HSE06 gives B11 ZrAg [P4/nmm] a formation energy of -0.12 eV/atom.

RPBE predicts that SrN$_{6}$ [Fddd, no. 70] has a total (electronic + ionic) dielectric constant of 8.1. In experiments on it, the static permittivity is 8.3.

LAK predicts that ThOTe [P4/nmm, no. 129] (remark: it relaxed far from the starting structure) has a calculated band gap of 1.35 eV. When it is measured, the optical gap is 1.45 eV (at an unstated temperature, by optical absorption, on a single crystal).

r2SCAN gives alpha-CoI2 [P-3m1] a cell volume per atom of 32.6 Å³/atom.

PBEsol predicts that rock-salt YbAs has a cell volume per atom of 23.1 Å³/atom. In experiments on it, the volume is 23.12 Å³/atom (diffraction).

PBE+D3 predicts that BaMnO3 [P63mc] has a cell volume per atom of 13.5 Å³/atom. As measured, BaMnO3 (P63/mmc) has a volume of 13.03 Å³/atom (diffraction).

r²SCANh predicts that orthorhombic ThBa3Se7 [Imm2] has a calculated band gap of 1.86 eV.

HSE06 gives cubic spinel Cr$_{2}$CdO$_{4}$ (crystal structure from r2SCAN with D4 dispersion) (remark: on the structure from r²SCAN+D4) a high-frequency dielectric constant of 4.45. When Cr2CdO4 (Fd-3m) is measured, the electronic permittivity is 4.6 (cubic spinel, single crystal, infrared reflectivity fit).

B3LYP predicts that TbRbSe$_{2}$ [R$\bar{3}$m, no. 166] has a formation energy of -2.02 eV/atom.

PBE0 predicts that marcasite-type RuAs$_{2}$ [Pnnm, no. 58] (r²SCAN-relaxed geometry) has a calculated band gap of 1.58 eV. As measured, RuAs2 (Pnnm) has an optical gap of 0.8 eV (powder, 295 K, approximate, diffuse reflectance).

PBEsol, at 300 K with vibrations, on the crystal relaxed again in that gives perovskite KCoF3 [Pm-3m] a cell volume per atom of 13.4 Å³/atom. In experiments on it, the volume is 13.49 Å³/atom (diffraction).

r²SCANh predicts that fcc Al has a K$_{0}$ of 95 GPa. In the lab, Al (Fm-3m) shows a bulk modulus of 75.5 GPa (293 K, 99.99% purity).

revTPSS gives B2 YMg [Pm-3m] a K$_{0}$ of 43 GPa. Measurements on it find a bulk modulus of 42 GPa (Voigt average from measured stiffnesses).

vdW-DF2 predicts that CuSO$_{4}$ [Pnma, no. 62] has a Cu spin magnetic moment m$_{s}$ of 0.58 μB. In experiments on CuSO4 (Pnma), the ordered moment is 1 μB (for Cu, roughly, by neutron diffraction).

LAK gives Heusler FeCo$_{2}$Si a net magnetization of 1.50 μB/atom. As measured, it has a saturation moment per atom of 1.48 μB (full Heusler).

r2SCAN predicts that CoBaF$_{4}$ [Cmc2$_{1}$, no. 36] has a cohesive energy of 4.94 eV/atom.